Calculated properties

1. monoclinic Ba8IrAg2Au [No. 10], Mössbauer hyperfine parameters of 197Au: DFT-r2SCAN quadrupole splitting (Au) -0.87 mm/s, field gradient Vzz (Au) -7.18 ×10²¹ V/m², field gradient's asymmetry (Au) 0.96
2. monoclinic titanium trisulphide [No. 11], based on the r²SCAN-rVV10 crystal structure: G0W0 and the Wannier-Mott model, for the lowest exciton, which may be dark or indirect (remark: with the binding by the Wannier–Mott model) computed optical gap 1.03 eV [measured: band gap = 1.07 eV (optical absorption)]
3. tetragonal TaNiRhGa [No. 119]: r2SCAN + SOC orbital moments (spins along c, Ta) -0.006 μB, orbital moments (spins along c, Ga) -0.007 μB
4. Ga5As3S3 [Pmm2]: r2SCAN + SOC undoped Seebeck coefficient with scattering by density of states (600 K) -883 μV/K